Calculated properties

Cs2SnGeCl6 in P4/mmm by GGA-PBEsol -> ρ_calc 3.590 g/cm^3, mean NN distance 2.863 Å, cell length a 5.372 Å, lattice parameter c 10.74 Å, ⟨d⟩ from the Cl site to its 2 NNs 2.685 Å
ordered Ge₀.₁Si₀.₉ in I4̄m2 by PET-OMAD-S (machine-learned potential) -> min. optical phonon freq. at Γ (imag. as negative) 87.87 cm-1
ordered Hf₀.₂₅Zr₀.₂₅Ti₀.₅Mo₂ in P3m1 by PET-OMat-S (machine-learned potential) -> bulk modulus K 188 GPa
marcasite-type RuP2 in Pnnm by r²SCAN -> ρ_calc 6.199 g/cm^3, mean NN distance 2.272 Å, cell length a 5.111 Å, b 5.899 Å, lattice parameter c 2.897 Å, ⟨d⟩ from the P site to its 4 NNs 2.333 Å; vs measured: density = 6.26 g/cm³ (loellingite, 298 K), a = 5.117, b = 5.891, c = 2.871 Å (diffraction, on the paper's own axes)
Rb4Pd3Ni3S8 in C2, +2% biaxial strain in the (001) plane, other dimensions held by r2SCAN+rVV10 -> energy relative to the unstrained structure 3.769 meV/atom, mean in-plane stress σ_∥ (positive = tensile) 1.242 GPa
GePb₇ in P4̄3m by PW91 -> theoretical bandgap energy 0.00 eV
β-sodium disulfide in P6₃/mmc, +1% biaxial strain in the (0001) plane by GGA-PBE (remark: doubtful) -> hole effective mass (harmonic mean over directions) 1.007 mₑ
CoPtPd₂Si₄ in Pm by GGA-PBE -> cell length a 5.513 Å, b 3.449 Å, lattice parameter c 6.008 Å, ρ_calc 8.420 g/cm^3, mean NN distance 2.375 Å, angle between the a and c axes of the conventional cell 90.52 °
Ag₆GeCrS₈ in Pm by r2SCAN+rVV10 (remark: doubtful: the gap is so narrow that the bands may be inverted) -> hole effective mass (harmonic mean over directions) 0.727 mₑ
Pb2SnTiO6 in P4/mmm by PBE0 -> theoretical bandgap energy 3.77 eV
MoPt in P4/mmm, on the lattice of CoPt by r²SCAN -> min. optical phonon freq. at Γ (imag. as negative) 194.0 cm-1
Y-123 (YBa₂Cu₃O₇), +3% uniaxial strain along [100] by MACE-MPA-0 (machine-learned potential) -> mean atomic volume 13.9 Å³/atom; vs measured: unstrained YBa2Cu3O7 (Pmmm): volume = 13.24 Å³/atom (diffraction)
Zr₅CuPb₃ in P6₃/mcm, at 1 GPa by MACE-MPA-0 (machine-learned potential) -> min. optical phonon freq. at Γ (imag. as negative) 26.93 cm-1
CoNi2Cu4 in Imm2 by EAM (force field) -> mean atomic volume 11.4 Å³/atom
LiAsF6 in R-3 by GGA-PBE -> static ε_r 6.0
gamma′-Ni₃Ga by revPBE -> magnetization M 0.16 μ_B/atom; vs measured: Ni3Ga (Pm-3m): saturation moment per atom = 0.029 μB (doped with 0.1 at.% Fe; printed per Fe atom, magnetization)
ordered Cs₀.₅Li₀.₅TaO₃ in Pmm2 by r²SCAN (remark: doubtful) -> electron effective mass m* 0.66 mₑ
CrMoN₂ in Pmm2, -1.5% biaxial strain in the (001) plane, other dimensions held by GGA-PBE -> D(E) averaged from about 0.2 eV below to about 0.2 eV above E_F 0.620 states/eV per atom, average Fermi velocity 3.493 10⁵ m/s, energy relative to the unstrained structure 12.31 meV/atom, mean in-plane stress σ_∥ (positive = tensile) -14.55 GPa
manganese(II,III) oxide in I4₁/amd by GGA-PBEsol (remark: not the ground state) -> mean atomic volume 11.1 Å³/atom; vs measured: volume = 11.21 Å³/atom (diffraction)
NbSiC₂ in P3m1, +1.2% uniaxial strain along [0001] by r²SCAN -> cell length a 3.198 Å, lattice parameter c 16.65 Å, ρ_calc 4.898 g/cm^3, mean NN distance 1.974 Å, shortest center-to-vertex distance in the C coordination polyhedron 1.900 Å, longest C bond length in the first coordination shell 2.201 Å
Ta4W4SiCN4 in C222, on the lattice of Ta4Nb4SiCN4 by GGA-PBEsol -> mean NN distance 2.138 Å, ⟨d⟩ from the W site to its 5 NNs 2.276 Å
Mg₃Zn₄O₇ in R3m, R3m order with 43% unlike pairs by GGA-PBE -> mean atomic volume 12.3 Å³/atom
MgCu2-type HfMo₂ by GGA-PBEsol -> theoretical bandgap energy 0.00 eV; vs measured: HfMo2 (hP24 (Ni2Mn type), P63/mmc): band gap = 0 eV (a metal, no gap)
tetragonal hafnium oxide by GW (G₀W₀@LDA) -> theoretical bandgap energy 6.51 eV; vs measured: HfO2 (phase not stated): band gap = 5.8 eV (approximate)